Computed values

We ran HISS on AgInS2 (Pna21) and found that its computed Eg (HISS) is 2.09 eV and its computed difference between the lowest direct and fundamental band gaps (E_dir − Eg) in HISS is 0.00 eV. In the lab, AgInS2 (Pna21) shows a band gap of 1.98 eV (300 K, polarized electroreflectance).
We ran HISS on Zn5Mg7O12 (P4/mmm) and found that its computed Eg (HISS) is 4.81 eV and its computed difference between the lowest direct and fundamental band gaps (E_dir − Eg) in HISS is 1.21 eV.
When ordered Mg0.6Zn0.4O (I4/mmm) is calculated with HISS, the computed Eg (HISS) is 5.13 eV and the computed difference between the lowest direct and fundamental band gaps (E_dir − Eg) in HISS is 0.92 eV.
When B6N5 (P2_1/c) is calculated with HISS, the computed Eg (HISS) is 0.87 eV and the computed difference between the lowest direct and fundamental band gaps (E_dir − Eg) in HISS is 0.26 eV.
When MgB16N16 (P3m1) is calculated with HISS, the computed Eg (HISS) is 2.41 eV and the computed difference between the lowest direct and fundamental band gaps (E_dir − Eg) in HISS is 1.78 eV.
We ran HISS on Cd3(BO3)2 (Pnnm) and found that its computed Eg (HISS) is 4.20 eV and its computed difference between the lowest direct and fundamental band gaps (E_dir − Eg) in HISS is 0.00 eV.
When 2H-AlP is calculated with HISS, the computed Eg (HISS) is 3.00 eV and the computed difference between the lowest direct and fundamental band gaps (E_dir − Eg) in HISS is 0.70 eV. As measured, AlP (phase not stated) has a band gap of 2.45 eV (approximate).
We ran HISS on Zn6O5F2 (I-4m2) and found that its computed Eg (HISS) is 3.74 eV and its computed difference between the lowest direct and fundamental band gaps (E_dir − Eg) in HISS is 0.00 eV.
We ran HISS on Be4BPS4 (R3m) and found that its computed Eg (HISS) is 3.60 eV and its computed difference between the lowest direct and fundamental band gaps (E_dir − Eg) in HISS is 1.32 eV.
We ran HISS on B2C3N6 (R-3c) and found that its computed Eg (HISS) is 4.07 eV and its computed difference between the lowest direct and fundamental band gaps (E_dir − Eg) in HISS is 0.07 eV.
When Th2Zn6Y2O6S7 (P-4m2) is calculated with HISS, the computed Eg (HISS) is 3.97 eV and the computed difference between the lowest direct and fundamental band gaps (E_dir − Eg) in HISS is 0.03 eV.
When ThZn4Lu2O4S5 (I-4m2) is calculated with HISS, the computed Eg (HISS) is 4.17 eV and the computed difference between the lowest direct and fundamental band gaps (E_dir − Eg) in HISS is 0.00 eV.
We ran HISS on ZnIn2SiP4 (I-4) and found that its computed Eg (HISS) is 2.34 eV and its computed difference between the lowest direct and fundamental band gaps (E_dir − Eg) in HISS is 0.00 eV.
We ran HISS on ZnBeS2 (P41212) and found that its computed Eg (HISS) is 5.09 eV and its computed difference between the lowest direct and fundamental band gaps (E_dir − Eg) in HISS is 0.01 eV.
We ran HISS on Zn3Mg4O7 (Cmmm) and found that its computed Eg (HISS) is 4.78 eV and its computed difference between the lowest direct and fundamental band gaps (E_dir − Eg) in HISS is 1.24 eV.
When Zn8Mg30Li2O39 (P4/mmm) is calculated with HISS, the computed Eg (HISS) is 3.35 eV and the computed difference between the lowest direct and fundamental band gaps (E_dir − Eg) in HISS is 0.86 eV.
We ran HISS on CaBa2O2Br2 (I4/mmm) and found that its computed Eg (HISS) is 5.22 eV and its computed difference between the lowest direct and fundamental band gaps (E_dir − Eg) in HISS is 0.02 eV.
We ran HISS on GaS (R-3m) and found that its computed Eg (HISS) is 2.72 eV and its computed difference between the lowest direct and fundamental band gaps (E_dir − Eg) in HISS is 0.36 eV. Measurements on GaS (3-layer polytype, R-3m) find a band gap of 2.55 eV (film, room-temperature photoluminescence).
We ran HISS on Be3B2O3N2 (R3m) and found that its computed Eg (HISS) is 8.39 eV and its computed difference between the lowest direct and fundamental band gaps (E_dir − Eg) in HISS is 0.87 eV.
When ZnAl2S4 (I-4) is calculated with HISS, the computed Eg (HISS) is 4.74 eV and the computed difference between the lowest direct and fundamental band gaps (E_dir − Eg) in HISS is 0.03 eV. When ZnAl2S4 (spinel, Fd-3m) is measured, the band gap is 3.42 eV.
When Be10Zn3S13 (P6_3) is calculated with HISS, the computed Eg (HISS) is 5.27 eV and the computed difference between the lowest direct and fundamental band gaps (E_dir − Eg) in HISS is 0.24 eV.
We ran HISS on ordered MgGe0.5Si0.5N2 (Pmn2_1) and found that its computed Eg (HISS) is 4.91 eV and its computed difference between the lowest direct and fundamental band gaps (E_dir − Eg) in HISS is 0.00 eV.